Simulation summary

## Cu₂SrO₃ (No. 65), Cu-site Ag, 1-in-12 replacement
vdW-DF2 results
remark: doubtful: it includes the strain energy of another functional's geometry
substitution energy: 1.26 eV

## LaPd2Al2 (P4/nmm)
DFT-r2SCAN results
lattice constant a: 4.437 Å
lattice constant c: 10.02 Å
observed: a = 4.439, c = 9.915 Å (tetragonal CaBe2Ge2 type, powder X-ray diffraction)